Calculated properties

PBEsol+SOC predicts that MgCrTeO6 (P312) (remark: doubtful) has a density of states within about 0.2 eV of the Fermi level of 0.705 states/eV per atom and a largest spin moment on one atom of 0.001 μB. MACE-MPA-0+D3(BJ) (machine-learned potential) gives Mg2AsPSe6 (R3) a bulk modulus of 27 GPa. r2SCAN gives BeZnSe2 (R-3m) a volume of 16.8 Å³ per atom. LDA gives Cs3Rb2CuSb2 (R-3m) (remark: doubtful: it includes the strain energy of another functional's geometry) a formation energy of -0.40 eV per atom. SevenNet-0 (machine-learned potential) predicts that Zn3CoN (P4/mmm) (+2% uniaxial strain along [001]) (remark: without LO-TO splitting) has a highest zone-center phonon of 587 cm⁻¹. HSE06 gives Al2TaC3 (P-3m1) (ε_biax = +1% in the (10-10) plane) a volume of 10.4 Å³ per atom. non-SCC DFTB (tight binding) gives stishovite (SiO2) (P42/mnm) (-2% uniaxial strain along [100]) an energy relative to the unstrained cell of 2.918 meV/atom and a uniaxial stress, positive in tension of -6.189 GPa. PBEsol+D3 predicts that Au3SbSe4 (I-42m) (remark: doubtful: it includes the strain energy of another functional's geometry) has a formation energy of 0.12 eV per atom. PET-OMat-S (machine-learned potential) predicts that NaRbZnS2 (P3m1) (remark: without LO-TO splitting) has a highest zone-center phonon of 282 cm⁻¹. HSE06 gives Be2Zn2Se3Te (R3m) a volume of 21.4 Å³ per atom. PBEsol predicts that MgZn4S5 (R3m) (remark: without LO-TO splitting) has a highest zone-center phonon of 397 cm⁻¹. PBEsol predicts that Sr6HfO8 (Fm-3m) has a shear modulus (Hill average) of 59.19 GPa, a Young's modulus (Hill average) of 146.8 GPa, an elastic constant C11 of 179.0 GPa, an elastic constant C12 of 51.51 GPa and an elastic constant C44 of 56.35 GPa. PBEsol gives Li4Ba3SrP4 (C2/m) a shear modulus (Hill average) of 32.35 GPa, a Young's modulus (Hill average) of 77.92 GPa, a highest zone-centre vibration of the computed cell of 392.6 cm⁻¹, an energy of mixing from LiBaP and LiSrP in the P63/mmc structure of 4.540 meV/atom, a Poisson's ratio (Hill average) of 0.204 and a longitudinal speed of sound in a polycrystal of 4.806 km/s. PET-OMat-S (machine-learned potential) gives YTlGeI6 (P312) a volume of 45.5 Å³ per atom. LAK gives NaLiSeO4 (F-43m) an electron effective mass of 0.58 electron masses. TM predicts that LaYO2 (R-3m) has a formation energy of -2.92 eV per atom. PET-OMAD-S (machine-learned potential) predicts that SrAlGa4 (P6/mmm) has a shear modulus (Hill average) of 20.49 GPa, a Young's modulus (Hill average) of 53.89 GPa, a Poisson's ratio (Hill average) of 0.315, a longitudinal speed of sound in a polycrystal of 3.745 km/s, a transverse speed of sound in a polycrystal of 1.946 km/s and an elastic Debye temperature of 238.4 K. MACE-MPA-0 (machine-learned potential) gives TaMnIrAl (F-43m) (-0.75% [111] uniaxial strain) a lowest optical phonon at the zone centre (negative if imaginary) of 153.0 cm⁻¹. B3LYP predicts that GaAlPBi (Pmm2) has a calculated smallest direct gap of 0.315 eV. When unstrained AlB2 (hexagonal AlB2-type, P6/mmm) is measured, the highest zone-centre phonon is 980 cm⁻¹ (Raman scattering). LDA gives AlB2 (P6/mmm) (-1% [0001] uniaxial strain) (remark: without LO-TO splitting) a highest zone-center phonon of 1004 cm⁻¹. WC gives PtNiSi (P4/nmm) a density of states within about 0.4 eV of the Fermi level of 0.173 states/eV per atom. PBEsol+DMFT predicts that gamma′-Co4N (ε_biax = -1.5% in the (111) plane) has a calculated band gap of 0.00 eV. r2SCAN gives La6P2SeS3 (C2) a density of states within about 0.4 eV of the Fermi level of 0.452 states/eV per atom, a highest zone-centre vibration of the computed cell of 271.9 cm⁻¹ and an energy of mixing from La3PSe2 and La3PS2 in the Immm structure of 2.877 meV/atom. PET-OMAD-S (machine-learned potential) predicts that GaCu3 (Pm-3m) has a lowest optical phonon at the zone centre (negative if imaginary) of 152.7 cm⁻¹.